Computed values

With DFT (r2SCAN), we obtain for SrCuSb in P63/mmc (-2% uniaxial strain along [0001]) a unit-cell edge length a of 4.529 Å, a length of lattice vector c of 8.719 Å, a density ρ of 5.853 g/cc, an average nearest-neighbor distance ⟨dNN⟩ of 2.878 Å, a minimum first-shell coordination distance d_min of Sb of 2.615 Å and a longest Sb bond length in the first coordination shell of 2.615 Å. Experiment gives unstrained SrCuSb (P63/mmc) a = 4.52, c = 8.81 Å (single crystal, single-crystal X-ray photographs).
Calculations on In6Ga2Te3Se5 in Pm (-1% biaxial strain in the (001) plane) with r2SCAN+D3(BJ) yield a unit-cell edge length a of 6.982 Å, a b-axis lattice constant of 4.020 Å, a length of lattice vector c of 17.29 Å, a density ρ of 5.495 g/cc, an average nearest-neighbor distance ⟨dNN⟩ of 2.623 Å and a minimum first-shell coordination distance d_min of Ga of 2.490 Å.
With DFT (PBE), we obtain for Mn3Co3S8 in R-3m a unit-cell edge length a of 6.724 Å, a length of lattice vector c of 16.63 Å, a density ρ of 4.576 g/cc, an average nearest-neighbor distance ⟨dNN⟩ of 2.202 Å, a minimum first-shell coordination distance d_min of Mn of 2.345 Å and a longest Mn bond length in the first coordination shell of 2.354 Å.
With DFT (PBEsol), we obtain for CsGaOSe in Pmm2 (at 2 GPa) a unit-cell edge length a of 3.365 Å, a b-axis lattice constant of 3.934 Å, a length of lattice vector c of 7.217 Å, a density ρ of 5.173 g/cc, an average nearest-neighbor distance ⟨dNN⟩ of 2.263 Å and a minimum first-shell coordination distance d_min of O of 1.940 Å.
With PBE+U, we obtain for LiRu4Co3O12 in Im-3 a unit-cell edge length a of 7.463 Å.
Calculations on BiScO3 in R3c (-1% biaxial strain in the (0001) plane) with DFT (PBEsol) yield a unit-cell edge length a of 5.652 Å, a length of lattice vector c of 14.43 Å, a density ρ of 7.535 g/cc, an average nearest-neighbor distance ⟨dNN⟩ of 2.098 Å, a longest Bi bond length in the first coordination shell of 2.442 Å and a lattice strain Δd/d0 of the (0001) planes of 0.929 %.
Calculations on ordered Sn0.5Ge0.5O in P4mm with rev-vdW-DF2 yield a unit-cell edge length a of 3.724 Å, a length of lattice vector c of 4.616 Å, a density ρ of 5.794 g/cc and an average nearest-neighbor distance ⟨dNN⟩ of 2.136 Å.
With DFT (r2SCAN), we obtain for Si7C in C2/m (+1.5% biaxial strain in the (001) plane) a unit-cell edge length a of 24.38 Å, a b-axis lattice constant of 3.701 Å, a length of lattice vector c of 6.322 Å, a density ρ of 2.439 g/cc, an average nearest-neighbor distance ⟨dNN⟩ of 2.157 Å and a minimum first-shell coordination distance d_min of C of 1.969 Å.
Calculations on Nb2WMoS8 in Pmm2 with PBE+D3(BJ) yield a unit-cell edge length a of 3.233 Å, a b-axis lattice constant of 11.94 Å, a length of lattice vector c of 5.611 Å, a density ρ of 5.535 g/cc, an average nearest-neighbor distance ⟨dNN⟩ of 2.418 Å and a minimum first-shell coordination distance d_min of S of 2.410 Å.
With DFT (PBEsol), we obtain for Pt2PdNiGe4 in Pm (-1.5% uniaxial strain along [001]) a unit-cell edge length a of 5.641 Å, a b-axis lattice constant of 3.641 Å, a length of lattice vector c of 5.959 Å, a density ρ of 11.47 g/cc, an average nearest-neighbor distance ⟨dNN⟩ of 2.441 Å and a minimum first-shell coordination distance d_min of Ge of 2.402 Å.
With DFT (PBEsol), we obtain for CdGeO3 in R-3c (+1% biaxial strain in the (0001) plane) a unit-cell edge length a of 5.332 Å, a length of lattice vector c of 12.84 Å, a density ρ of 7.343 g/cc, an average nearest-neighbor distance ⟨dNN⟩ of 1.985 Å, a minimum first-shell coordination distance d_min of O of 1.931 Å and a longest O bond length in the first coordination shell of 1.931 Å. Experiment gives unstrained CdGeO3 (diopside type, C2/c) a density of 5.7 g/cm³ (direct density measurement).
Calculations on MoAg in Cmmm (-2% uniaxial strain along [001]) with DFT (PBEsol) yield a unit-cell edge length a of 3.753 Å, a b-axis lattice constant of 3.752 Å, a length of lattice vector c of 4.413 Å, a density ρ of 10.89 g/cc, an average nearest-neighbor distance ⟨dNN⟩ of 2.654 Å and a minimum first-shell coordination distance d_min of Ag of 2.654 Å.
With r2SCAN+rVV10, we obtain for TaPtSe4 in P2/m a unit-cell edge length a of 5.986 Å, a b-axis lattice constant of 3.642 Å, a length of lattice vector c of 6.274 Å, a density ρ of 8.399 g/cc, an average nearest-neighbor distance ⟨dNN⟩ of 2.547 Å and an angle between the a and c axes of the conventional cell of 90.23 °.
Calculations on YSc2In2N5 in Cm with DFT (PBE) yield a unit-cell edge length a of 10.94 Å, a b-axis lattice constant of 3.313 Å, a length of lattice vector c of 8.063 Å, a density ρ of 6.206 g/cc, an average nearest-neighbor distance ⟨dNN⟩ of 2.285 Å and an angle between the a and c axes of the conventional cell of 118.8 °.
With rev-vdW-DF2, we obtain for ordered W0.5Mo0.5Te2 in P-3m1 (+1.5% biaxial strain in the (0001) plane) a unit-cell edge length a of 3.588 Å, a length of lattice vector c of 27.96 Å, a density ρ of 8.420 g/cc, an average nearest-neighbor distance ⟨dNN⟩ of 2.744 Å, a minimum first-shell coordination distance d_min of Te of 2.742 Å and a longest Te bond length in the first coordination shell of 2.746 Å.
Calculations on TaCoAl in Cmmm (at 4.5 GPa) with DFT (PBEsol) yield a unit-cell edge length a of 3.769 Å, a b-axis lattice constant of 11.81 Å, a length of lattice vector c of 3.671 Å, a density ρ of 10.85 g/cc, an average nearest-neighbor distance ⟨dNN⟩ of 2.631 Å and a minimum first-shell coordination distance d_min of Al of 2.631 Å.
Calculations on KTbCo2F8 in I422 with PBE+U yield a unit-cell edge length a of 5.787 Å and a length of lattice vector c of 10.53 Å.
Calculations on SrZnOS in R3m (at 4 GPa) with DFT (PBE) yield a unit-cell edge length a of 3.720 Å, a length of lattice vector c of 17.21 Å, a density ρ of 4.858 g/cc, an average nearest-neighbor distance ⟨dNN⟩ of 2.382 Å and an average distance from the Zn site to its 6 nearest neighbors of 2.496 Å.
With PBE+D3(BJ), we obtain for WSSe in R3m (+1.5% biaxial strain in the (0001) plane) a unit-cell edge length a of 3.268 Å, a length of lattice vector c of 18.41 Å, a density ρ of 8.628 g/cc, an average nearest-neighbor distance ⟨dNN⟩ of 2.462 Å, a minimum first-shell coordination distance d_min of W of 2.422 Å and a longest W bond length in the first coordination shell of 2.542 Å.
With DFT (PBEsol), we obtain for RuCoAl2 in P4/mmm (+1% uniaxial strain along [110]) a unit-cell edge length a of 4.114 Å, a length of lattice vector c of 2.941 Å, a density ρ of 7.138 g/cc, an average nearest-neighbor distance ⟨dNN⟩ of 2.529 Å, a minimum first-shell coordination distance d_min of Al of 2.529 Å and a longest Al bond length in the first coordination shell of 2.529 Å.
With DFT (r2SCAN), we obtain for Pt in Fm-3m (at 3 GPa) a unit-cell edge length a of 3.929 Å, a density ρ of 21.36 g/cc, an average nearest-neighbor distance ⟨dNN⟩ of 2.778 Å, a minimum first-shell coordination distance d_min of Pt of 2.778 Å, a longest Pt bond length in the first coordination shell of 2.778 Å and a dilatation ΔV/V of -1.059 %. In the lab, Pt (Fm-3m) at ambient pressure shows a = 3.93 Å. In the lab, Pt (native platinum, Fm-3m) at ambient pressure shows a density of 21.5 g/cm³.
With DFT (r2SCAN), we obtain for MgAl2HfO6 in P-3m1 a unit-cell edge length a of 3.274 Å, a length of lattice vector c of 11.30 Å, a density ρ of 5.582 g/cc and an average nearest-neighbor distance ⟨dNN⟩ of 1.895 Å.
With DFT (PBE), we obtain for Fe3Ni2 in C2/m (-2.25% uniaxial strain along [001]) a unit-cell edge length a of 11.77 Å, a b-axis lattice constant of 4.028 Å, a length of lattice vector c of 2.412 Å, a density ρ of 8.360 g/cc, an average nearest-neighbor distance ⟨dNN⟩ of 2.412 Å and a minimum first-shell coordination distance d_min of Fe of 2.412 Å.
With DFT (PBE), we obtain for CoTe in P63/mmc (-1.5% biaxial strain in the (0001) plane) a unit-cell edge length a of 3.852 Å, a length of lattice vector c of 5.367 Å, a density ρ of 8.981 g/cc, an average nearest-neighbor distance ⟨dNN⟩ of 2.598 Å, a minimum first-shell coordination distance d_min of Te of 2.598 Å and a longest Te bond length in the first coordination shell of 2.598 Å. When unstrained CoTe (B8, P63/mmc) is measured, the density is 8.77 g/cm³. When unstrained CoTe (NiAs type, P63/mmc) is measured, a = 3.89 Å (nominal composition).
With DFT (LDA), we obtain for NbNiSi in F-43m (at 6 GPa) a unit-cell edge length a of 5.517 Å, a density ρ of 7.109 g/cc, an average nearest-neighbor distance ⟨dNN⟩ of 2.389 Å, a minimum first-shell coordination distance d_min of Nb of 2.389 Å, a longest Nb bond length in the first coordination shell of 2.389 Å and a dilatation ΔV/V of -2.734 %.
Calculations on Li14MnCoO9 in P3 with PBE+U yield a unit-cell edge length a of 5.831 Å and a length of lattice vector c of 8.056 Å.
With PBE+U, we obtain for Fe3Tl3Ge2O7 in P-1 a unit-cell edge length a of 7.702 Å, a b-axis lattice constant of 10.14 Å and a length of lattice vector c of 10.15 Å.
With PBE+D3(BJ), we obtain for ordered WS1.5Se0.5 in P3m1 a unit-cell edge length a of 3.184 Å, a length of lattice vector c of 24.59 Å, a density ρ of 8.349 g/cc and an average nearest-neighbor distance ⟨dNN⟩ of 2.430 Å.
With DFT (PBEsol), we obtain for AgTaO3 in R-3c (+1.5% uniaxial strain along [1-100]) a unit-cell edge length a of 5.535 Å, a length of lattice vector c of 13.73 Å, a density ρ of 9.300 g/cc, an average nearest-neighbor distance ⟨dNN⟩ of 2.067 Å, a minimum first-shell coordination distance d_min of Ag of 2.366 Å and a longest Ag bond length in the first coordination shell of 2.391 Å. Experimentally, unstrained AgTaO3 (perovskite type) has a density of 9.244 g/cm³ (X-ray cell volume).
With r2SCAN+D3(BJ), we obtain for WMo2VTe8 in Pm a unit-cell edge length a of 6.350 Å, a b-axis lattice constant of 3.506 Å, a length of lattice vector c of 13.48 Å, a density ρ of 8.024 g/cc, an average nearest-neighbor distance ⟨dNN⟩ of 2.714 Å and an angle between the a and c axes of the conventional cell of 93.32 °.
Calculations on Sr8RuMn3O16 in I4/mmm with PBE+U yield a unit-cell edge length a of 5.547 Å and a length of lattice vector c of 25.08 Å.
With PBE+U, we obtain for Rb3PdMnO4 in Cmcm a unit-cell edge length a of 6.439 Å, a b-axis lattice constant of 9.862 Å and a length of lattice vector c of 11.39 Å.